HgTh6Te5 (P4/mmm); r2SCAN+rVV10; formation energy -1.09 eV/atom
Pd3In7 (Im-3m); r²SCAN; formation energy -0.46 eV/atom; vs measured: formation enthalpy = -430 kJ/mol (300 K, high-temperature direct drop calorimetry)
CaBe2Ge2-type YIr2Si2; r²SCAN; formation energy -1.15 eV/atom
Ta3N (C2/m); r²SCAN; formation energy -0.73 eV/atom
Ni4GeSi3 (P21/m); r²SCAN; formation energy -0.41 eV/atom
Ta8CoSi3 (P4/nnc); r²SCAN; formation energy -0.53 eV/atom
Nb5S4 (I4/m); r²SCAN; formation energy -1.02 eV/atom
Nb3MoB8 (P6/mmm); r²SCAN; formation energy -0.63 eV/atom